Simulation summary

Formula	Space group	Case	Theory	Remark	Result	measured
Cr2Te3	R-3	+2.4% uniaxial strain along [0001]	DFT (LDA)	doubtful	density of states within about 0.2 eV of the Fermi level 0.440 states/eV per atom; spin polarisation near the Fermi level 13.87 %	-
ordered Sn0.3Ge0.4Si0.3	No. 8	-	optB88-vdW	doubtful: it includes the strain energy of another functional's geometry	energy of formation 0.09 eV per atom	-
rock-salt YS	Fm-3m	at 1 GPa	DFT (PBEsol)	-	theoretical band gap 0.00 eV	YS (Fm-3m) at ambient pressure: band gap = 0 eV (a metal, no gap)
MgSnS2	-	sheet, uniaxial strain of +2% parallel to the shortest primitive vector	GLLB-SC	-	theoretical band gap 2.93 eV	-
antifluorite Li2O	-	-	PET-OMAD-S (machine-learned potential)	-	bulk modulus 79 GPa	bulk modulus = 82 GPa (300 K, from elastic constants by inelastic neutron scattering)
Na6SiWO8	P2	+1% biaxial strain in the (100) plane, other dimensions held	DFT (r2SCAN)	doubtful	hole mass (harmonic mean over directions) 3.289 m_e	-
Sc4MnSi3	No. 140	-	DFT (PBE)	-	energy of formation -0.69 eV per atom	-
Fe6ZnSi	No. 10	-	DFT (PBE)	-	lattice constant a 2.519 Å; lattice constant b 7.745 Å; lattice constant c 4.974 Å; density 7.535 g/cm³; mean distance to the nearest neighbour 2.439 Å; β of the conventional cell 103.3 °	-
monoclinic Na2CO3	-	ε_biax = -1.2% in the (001) plane	DFT (LDA)	-	theoretical band gap 4.24 eV	-
TbLaTe6	-	sheet, under an in-plane biaxial strain of -0.8%	DFT (r2SCAN)	-	net moment 0.75 μB per atom	-
ZrPtSb2Cl2	No. 10	-	DFT (r2SCAN)	-	theoretical band gap 0.00 eV	-
Al6N5P	P3m1	-	DFT (PBEsol)	-	lattice constant a 3.204 Å; lattice constant c 15.86 Å; density 3.097 g/cm³; mean distance to the nearest neighbour 1.932 Å; shortest distance from Al to its first shell of neighbours 1.902 Å; longest distance from Al to its first shell of neighbours 1.931 Å	-
Mn2NiGaN	P4/mmm	-	PET-OMat-S (machine-learned potential)	-	volume 11.0 Å³ per atom	-
zinc-blende GaP	F-43m	-	GFN1-xTB (tight binding)	-	volume 22.5 Å³ per atom	volume = 20.24 Å³/atom (diffraction)
TiTaWSi6	No. 3	ε_[001] = +1.5%, uniaxial	DFT (r2SCAN)	-	density of states within about 0.2 eV of the Fermi level 0.318 states/eV per atom; energy relative to the unstrained cell 3.385 meV/atom; uniaxial stress, positive in tension 5.233 GPa	-
ordered ZnS0.5Se0.375Te0.125	No. 156	-	GLLB-SC	-	theoretical band gap 0.81 eV	-
MgZrBi2	No. 166	-	DFT (PBEsol)	-	lowest optical phonon at the zone centre (negative if imaginary) 81.06 cm⁻¹	-
MgNi3O4	No. 166	pressurized to 6 GPa	DFT (PBE)	-	largest spin moment on one atom 1.340 μB	-
W7Ta	No. 115	-	DFT (PBE)	-	energy of formation 0.06 eV per atom	-
Hg3Li	P63/mmc	-	DFT (PBE)	-	energy of formation -0.21 eV per atom	formation enthalpy = -113 kJ/mol
ordered Ga0.75Al0.25As	No. 160	ε_[1-100] = +1.5%, uniaxial	GFN1-xTB (tight binding)	-	volume 23.6 Å³ per atom	-
Na4MnN2S	No. 123	pressurized to 6 GPa	DFT (r2SCAN)	-	lattice constant a 3.658 Å; lattice constant c 8.297 Å; density 3.096 g/cm³; mean distance to the nearest neighbour 2.211 Å; shortest distance from Na to its first shell of neighbours 2.342 Å; change in volume -7.939 %	-
ordered FeNi2Ge0.5Si0.5	No. 123	+2% biaxial strain in (001), no Poisson relaxation	PET-OMat-S (machine-learned potential)	-	energy relative to the unstrained cell 9.733 meV/atom; mean in-plane stress, positive in tension 6.483 GPa	-
VMn2Tl	Fm-3m	-	DFT (r2SCAN)	doubtful	elastic Debye temperature 225.9 K	-